{"compound": "HfNb₂TiO₈", "space_group": "Pm", "method": "r2SCAN", "V/N [Å3/atom]": 12}
{"compound": "HfVO₄", "space_group": "P4̄m2", "system": "3 GPa", "method": "vdW-DF-C09", "maximum local spin moment [μB]": 1.028}
{"compound": "Mn₂Fe₂Co", "space_group": "Cm", "system": "(001) in-plane biaxial strain of +3.6%", "method": "PBEsol", "remark": "doubtful", "maximum first-shell bond length around iron [Å]": 2.518, "ε⊥ (normal to the (001) plane) [%]": -2.144}
{"compound": "TaMo₅", "space_group": "P2/m", "method": "PET-MAD-S 1.6 (machine-learned potential)", "remark": "without LO-TO splitting", "highest phonon wavenumber at q = 0 (without LO–TO splitting) [cm⁻¹]": 217}
{"compound": "W₅Mo₂", "space_group": "Fmmm", "system": "(001) in-plane biaxial strain of +1.5%", "method": "PET-OMat-S (machine-learned potential)", "V/N [Å3/atom]": 16}
{"compound": "NaLiTaNbO₆", "space_group": "R3", "system": "uniaxial strain ε = +1% along [11̄00]", "method": "PET-MAD-S 1.6 (machine-learned potential)", "V/N [Å3/atom]": 11}
{"compound": "cubic SrTiO₃", "space_group": "Pm3̄m", "system": "4 GPa", "method": "rigid-ion Morse (force field)", "V/N [Å3/atom]": 12, "observed": "SrTiO3 (Pm-3m) at ambient pressure: volume 11.91 Å³/atom (diffraction)"}
{"compound": "PbSrTi₂O₆", "space_group": "P4/mmm", "system": "at the lattice parameters of PbCaTi₂O₆", "method": "r2SCAN", "avg. NN distance rNN [Å]": 2.110, "⟨d⟩ from the Sr site to its 12 NNs [Å]": 2.748}
{"compound": "Mg₃VN₃", "space_group": "Cmcm", "method": "WC", "theoretical Eg (direct) [eV]": 0.544}
{"compound": "CdPbSTe", "space_group": "R3m", "method": "r2SCAN", "enthalpy of formation [eV atom⁻¹]": -0.5}
{"compound": "alpha-cristobalite GeO₂", "method": "rev-vdW-DF2", "directionally averaged hole effective mass (harmonic mean) [m0]": 2.526}
{"compound": "Ni₃C", "space_group": "Pnma", "system": "uniaxial strain ε = +1.2% along [001]", "method": "PBEsol", "DOS near EF (about ±0.4 eV) [states/eV per atom]": 0.685, "strain energy [meV/atom]": 0.894, "axial stress under uniaxial loading (tensile positive) [GPa]": 2.743}
{"compound": "HfNb₂CN₂", "space_group": "Immm", "method": "PBEsol", "DOS near EF (about ±0.4 eV) [states/eV per atom]": 0.393}
{"compound": "BaAl2ZrO6", "space_group": "P4/mmm", "system": "at 2.5 GPa", "method": "rigid-ion Morse (force field)", "V/N [Å3/atom]": 10}
{"compound": "K₂SeBr₆", "space_group": "Fm3̄m", "system": "uniaxial strain ε = +1% along [110]", "method": "PBE", "V/N [Å3/atom]": 34, "observed": "unstrained K2SeBr6 (Fm-3m): volume 30.91 Å³/atom (diffraction)"}
{"compound": "InAlO₃", "space_group": "R3m", "method": "MACE-MPA-0 (machine-learned potential)", "bulk elastic modulus [GPa]": 178}